Computed values

Formula; Symmetry; System; measured; Functional; Remark; Theoretical smallest direct gap [eV]
α-quartz BeF₂; P3₁21, no. 152; -; -; HSE06@PBE; -; 10.67
Al₂AsP; R3m, no. 160; (112̄0) in-plane biaxial strain of +1.5%; -; PBE0; -; 3.533
MnWO4; P2/c; spins alternating (001) planes; -; DFT-r2SCAN; -; 1.471
Pb2SSe; -; sheet, -2% uniaxial strain in its plane, at right angles to a shortest lattice vector; -; DFT-PBE; -; 1.361
rhombohedral BiAlO3; R3c; +2% biaxial strain in the (0001) plane, other dimensions held; -; PBE0@PBE; -; 5.064
In₂O₂ClBr; Pmm2, no. 25; -; -; DFT (LDA); -; 1.977
cubic SrTiO₃; Pm3̄m, no. 221; (110) in-plane biaxial strain of -2.4%; unstrained SrTiO3 (perovskite, Pm-3m): smallest direct gap 3.75 eV (ellipsometry); GW (G₀W₀@PBE); -; 3.469
zinc blende ZnTe; -; -; band gap 2.2 eV (sphalerite); PBE0@PBE; -; 2.603
InSbSeTe₂; R3m, no. 160; -; -; rVV10; doubtful: the gap is so narrow that the bands may be crossed or inverted; 0.194
cinnabar-type HgTe; -; (0001) in-plane biaxial strain of +1.5%; unstrained HgTe (F-43m): band gap 0 eV (a semimetal, at an unstated temperature); DFT-HSE06; -; 0.884
Mg₂PCl; P3m1, no. 156; -; -; DFT (LDA); -; 1.534
YNbO₄; P4̄m2, no. 115; at p = 20 GPa; YNbO4 (C2/c) at ambient pressure: optical gap 4.4 eV (luminescence excitation spectrum); GW (G₀W₀@PBE); -; 3.333